Calculated properties

Formula & Space group & Case & Method & Remark & Result & experiment \\
\hline
tantalum niobium germanide (TaNb$_{2}$Ge$_{2}$) & P4/mbm, no. 127 & - & WC & - & N(E) within ~0.2 eV of E$_{F}$ 0.587 states/eV per atom & - \\
Zr4WZn3 & P4/mmm & (110) surface, 4.7 Å film & HSE06 & - & N(E) within ~0.2 eV of E$_{F}$ 0.718 states/eV per atom & - \\
CrB-type MoB & - & - & PBEsol & - & N(E) within ~0.2 eV of E$_{F}$ 0.441 states/eV per atom; average v$_{F}$ 5.855 10⁵ m/s & - \\
SrScHfPt2 & - & (100) film, about 9 Å thick & PBEsol & - & vacuum work function 3.5 eV & - \\
CdAt2 & R-3m & sheet, 2 layers & HSE06+D3 & - & average electron effective mass 0.18 m_0 & - \\
hafnium vanadium tin sulfide (HfVSnS$_{6}$) & Cm, no. 8 & - & PET-OMat-S+D3(BJ) (machine-learned potential) & - & softest optical mode frequency at q = 0 (negative if unstable) 38.29 cm⁻¹ & - \\
Pb$_{2}$CdSeTe$_{2}$ (110) & C2/m, no. 12 & 12.5 Å thick film & HSE06 & - & E$_{surf}$ 0.1 J/m2 & - \\
KNa2P & - & (110) film, about 8 Å thick (on the ordered crystal's own axes) & PBEsol & - & valence band maximum below the vacuum level 3.1 eV & - \\
titanium oxide (TiO$_{2}$) & Pnma, no. 62 & (001) slab, 18.1 Å thick film & r2SCAN & - & E$_{surf}$ 0.9 J/m2 & TiO2 (rutile, P42/mnm): mean surface energy 2.2 J/m² (surface enthalpy) \\
Mn-Pd-Cu compound MnPd$_{14}$Cu & P4/mmm, no. 123 & neutral Cu on the Pd site (site 1 of 5), relative to the pure elements, supercell of 32 atoms & r2SCAN+rVV10 & - & formation energy -0.1 eV & - \\
TcCl3 & C2/m & - & r2SCAN+D3(BJ) & - & V/N 21 A^3/atom & volume 21.35 Å³/atom (100 K, diffraction) \\
magnesium cobalt nickel oxide (Mg$_{6}$CoNiO$_{8}$) & P4/mmm, no. 123 & - & r2SCAN & - & highest spin moment of any atom 2.671 Bohr magnetons & - \\
Ba6IrPt & R-3 & - & PET-OMat-S (machine-learned potential) & without LO-TO splitting & maximum zone-center phonon frequency (no LO-TO splitting) 117 cm⁻¹ & - \\
Ag2AlGaSe4 & Pc & - & r2SCAN & - & V/N 25 A^3/atom & - \\
gold silicide (Au$_{4}$Si) & I-42m, no. 121 & (110) slab, 12.0 Å thick film & PBEsol & - & N(E) within ~0.2 eV of E$_{F}$ 0.169 states/eV per atom & - \\
B2 NiAl & - & Mg dopant on a Ni site, substituted fraction x = 1/16 & HSE06 & - & N(E) within ~0.4 eV of E$_{F}$ 0.299 states/eV per atom & - \\
palladium aluminum silicide (PdAl$_{4}$Si) & I4$_{1}$/amd, no. 141 & - & PET-MAD-S 1.6 (machine-learned potential) & - & softest optical mode frequency at q = 0 (negative if unstable) 133.6 cm⁻¹ & - \\
Y$_{3}$ScSb$_{3}$Te & Amm2, no. 38 & - & SG4 & doubtful: it includes the strain energy of another functional's geometry & ΔH$_{mix}$ relative to Sc$_{4}$Sb$_{3}$Te (Cmmm) and Y$_{4}$Sb$_{3}$Te (Cmmm) 12.54 meV/atom & - \\
tin nickel fluoride (Sn$_{2}$NiF$_{6}$) & P-3, no. 147 & (10-10) slab, 20.3 Å thick film & r2SCAN & - & valence band maximum below the vacuum level 6.4 eV & - \\
scandium zirconium telluride (ScZrTe) & P4/nmm, no. 129 & W dopant on a Sc site, substituted fraction x = 1/8 & r2SCAN & - & N(E) within ~0.4 eV of E$_{F}$ 0.680 states/eV per atom & - \\
Zr-Co-Pt compound Zr$_{4}$CoPt & I422, no. 97 & - & PET-OMat-S (machine-learned potential) & without LO-TO splitting & maximum zone-center phonon frequency (no LO-TO splitting) 195 cm⁻¹ & - \\
strontium rhodium indium arsenide (Sr$_{2}$Rh$_{4}$InAs$_{3}$) & C222, no. 21 & Au dopant on a Rh site (site 2 of 3), substituted fraction x = 1/12 & r2SCAN & - & a-axis lattice constant 6.238 Å; b 6.066 Å; unit-cell parameter c 10.39 Å; ⟨d$_{NN}$⟩ (dopant site, 4-fold coordination) 2.633 Å; change in average atomic volume 1.916 % & - \\
Ti-W-Co-Al compound Ti$_{2}$WCo$_{3}$Al$_{3}$ & Amm2, no. 38 & - & r2SCAN & - & N(E) within ~0.4 eV of E$_{F}$ 0.660 states/eV per atom & - \\
ordered Cs$_{0.8}$K$_{0.2}$H (11-20) & R-3m, no. 166 & 4.3 Å thick film & r2SCAN & - & computed minimum vertical band gap 2.901 eV & - \\
Co-Al compound Co$_{2}$Al$_{5}$ & P6$_{3}$/mmc, no. 194 & Rh dopant on a Co site (6-fold site), substituted fraction x = 1/8 & PET-OMat-S (machine-learned potential) & - & substitutional energy -0.6 eV & - \\
Hf-Mo-Zn compound Hf$_{2}$MoZn$_{2}$ & Cmmm, no. 65 & - & r2SCAN+SOC & - & computed VBM–CBM gap 0.0 eV & - \\
TiSnS$_{2}$Se$_{2}$ (110) & Imm2, no. 44 & 15.3 Å thick film & MVS & - & computed minimum vertical band gap 0.721 eV & - \\
Ca-Ni compound CaNi$_{2}$ & P6$_{3}$/mmc, no. 194 & (10-10) slab, 4.3 Å thick film & HSE06 & doubtful & vacuum work function 2.7 eV & - \\
CsLiSnCl6 & P312 & (11-20) surface, 13.0 Å film & SCAN+rVV10 & - & valence band maximum below the vacuum level 6.7 eV & - \\
Ag-Cu-Sn compound AgCu$_{4}$Sn & F-43m, no. 216 & Sb dopant on a Sn site, substituted fraction x = 1/4 & PET-OMAD-S (machine-learned potential) & - & substitutional energy 0.2 eV & - \\
Sr2Ag3Zn & Fmmm & Mg substituting for Zn, 1 in 6 & r2SCAN+SOC & - & N(E) within ~0.4 eV of E$_{F}$ 0.498 states/eV per atom & - \\
calcium platinum silicide (Ca$_{2}$Pt$_{6}$Si$_{3}$) & P31m, no. 157 & As dopant on a Si site, substituted fraction x = 1/9 & r2SCAN & - & substitutional energy 0.6 eV & - \\